Calculated properties

Q: What does PBEsol give for the (11-20) surface of hexagonal FeTe (space group P63/mmc) (6.0 Å film)?
A: The magnetic moment is 1.0 μB/atom.

Measurements on TiO2 (P42/mnm) find an ionisation energy of 7.36 eV (single crystal, (001) face, photoelectron spectroscopy).
Task: estimate the HSE06 result for the (001) surface plane of TiO2-II (space group Pbcn, #60) (4.9 Å film).
Answer: ionization potential 8.0 eV

In experiments on Fe (bcc, Im-3m), the work function is 4.81 eV (single crystal, (111) face, photoemission).
Q: What does PBEsol give for the (111) surface plane of cubic Fe (space group Fm-3m, #225) (5.9 Å film) (remark: doubtful)?
A: The work function is 5.3 eV.

Q: What does HSE06@PBE give for monoclinic InAlGa2O6 (space group Cm, #8)?
A: The computed widest gap near the Fermi level is 3.657 eV and the computed gap between filled and empty levels is 3.657 eV.

Experimentally, Cd0.25Zn0.75S (alloy, P63mc) has a band gap of 3.2 eV (film, optical absorption).
Task: estimate the PBE+D3(BJ) result for the (11-20) surface of CdZn3S4 (space group P3m1) (5.9 Å film).
Answer: computed band gap 2.7 eV

In the lab, MgO (Fm-3m) shows an electron affinity of 0.85 eV.
Q: What does PBE0@PBE give for the (110) surface plane of MgO (7.5 Å film)?
A: The electron affinity is 2.2 eV.

Q: What does MACE-MPA-0 (machine-learned potential) give for a gold substitutional in Mo (1 in 32)?
A: The substitution energy is 1.3 eV.

As measured, undoped SiO2 (phase not stated) has a band gap of 9.0 eV (indirect).
Task: estimate the HSE06@PBE result for the neutral silicon vacancy in cristobalite SiO2 (space group P4_12_12, #92) (24-atom cell).
Answer: computed widest gap near the Fermi level 3.598 eV, computed gap between filled and empty levels 2.194 eV, net spin moment of the cell 4 μB and largest spin moment on one atom 0.568 μB

Q: What does PET-OMAD-S (machine-learned potential) give for trigonal TaSiC2 (space group P3m1, #156)?
A: The formation energy is 0.0 eV/atom.

Task: estimate the r2SCAN result for the (11-20) surface plane of rhombohedral KSbO3 (space group R-3, #148) (8.2 Å film).
Answer: ionization potential 6.6 eV

Task: estimate the PBEsol+D3(BJ) result for nitrogen on the sulfur site in trigonal Sn2SSe3 (space group P3m1, #156) (1 in 4) (remark: doubtful).
Answer: net spin moment of the cell 0.222 μB and largest spin moment on one atom 0.229 μB

Task: estimate the PBE result for the (100) surface plane of tetragonal Ta3Ga2 (space group P4/mbm, #127) (6.9 Å film).
Answer: work function 4.3 eV

Q: What does PBE+rVV10L give for the neutral silicon vacancy (site 2 of 2) in tetragonal HfZrSi2O8 (space group I-4m2, #119) (36-atom cell, from the pure elements) (remark: doubtful: it includes the strain energy of another functional's geometry)?
A: The formation energy is 14.9 eV.

Q: What does r2SCAN+rVV10 give for a sheet of 2H-WSSe (space group P63mc) (1 layer) (remark: doubtful)?
A: The electron effective mass is 0.35 m_e.

Q: What does PBEsol give for trigonal In2GaPAs2 (space group P3m1, #156) (remark: without LO-TO splitting)?
A: The highest zone-center phonon is 315 cm-1.

Q: What does RPBE give for trigonal MoW2O9 (space group P-3m1, #164) (remark: doubtful: the gap is so narrow that the bands may be inverted)?
A: The electron effective mass is 0.22 m_e.

Task: estimate the r2SCAN result for the neutral scandium self-interstitial in half-Heusler ScNiSb (space group F-43m, #216) (24-atom cell).
Answer: largest shift of a host atom 0.184 Å

Task: estimate the PBEsol result for Ge substituting for Al in W2AlGaB2 (space group C2) (1 in 5) (remark: doubtful: it includes the strain energy of another functional's geometry).
Answer: substitution energy 1.0 eV

Q: What does PBEsol give for a neutral W vacancy (next to 4 Mo, 4 Nb and 6 W) in Nb2W3Mo2 (space group R3m) (28-atom cell, from the pure elements)?
A: The formation energy is 3.7 eV.

Task: estimate the PBEsol result for RbNa3Li4O4 (space group Pm).
Answer: density 2.778 g/cm³, mean distance to the nearest neighbour 2.093 Å, lattice constant a 5.873 Å, lattice constant b 3.345 Å, lattice constant c 7.492 Å and β of the conventional cell 90.45 °

Q: What does PBEsol give for monoclinic In4AlSb5 (space group Cm, #8)?
A: The bulk modulus is 44 GPa.

Task: estimate the PBEsol result for Mn2PtNi9 (space group P4/mmm) (remark: doubtful: it includes the strain energy of another functional's geometry).
Answer: formation energy -0.1 eV/atom

As measured, LiCaAlF6 (trigonal, P-31c) has a density of 2.99 g/cm³ (300 K).
Q: What does PBEsol give for trigonal LiCaAlF6 (space group P312, #149)?
A: The lattice constant a is 4.997 Å, the lattice constant c is 4.826 Å, the density is 2.992 g/cm³, the mean distance to the nearest neighbour is 1.888 Å and the shortest distance between two atoms is 1.817 Å.

Q: What does PET-OMat-S (machine-learned potential) give for monoclinic NiVTe4 (space group P2_1/m, #11)?
A: The volume is 26 Å³/atom.